Computed values

* S1 Se1 Zr1 (space group C2/m, #12): HSE06@PBE theoretical band-gap energy 1.33 eV; vs experimental value: S1 Se1 Zr1 (P-3m1): band gap 1.46 eV (single crystal, n-type, approximate)
* CdZnO2 (space group Cm), (010) surface, 3.4 Å film: PBE theoretical band-gap energy 1.44 eV
* 1T-TiSe2 (space group P-3m1, #164), sheet, 4-layer stack: SCAN average DOS within approximately ±0.2 eV of the Fermi level 0.229 states/eV per atom
* A-type La2O3: PBE+D3 cell volume per atom 16.4 A^3/atom; vs experimental value: La2O3 (Ia-3): volume 18.62 Å³/atom (diffraction)
* PtNiSi2 (space group P4mm), Au substituting for Pt, 12.5% Au: PBEsol unit-cell parameter a 3.276 Å, c 4.858 Å, avg. dopant–NN distance (6 neighbors) 2.542 Å, relative change in mean atomic volume 0.839 %
* Ag2HN (space group R3m): PBE cell volume per atom 13.8 A^3/atom
* alpha-MgCl2, sheet, 1-layer slab: LDA VBM depth below vacuum 8.39 eV
* scandium gallium aluminum oxide (ScGa2AlO6) (space group R3, #146): PBEsol unit-cell parameter a 5.016 Å, c 13.53 Å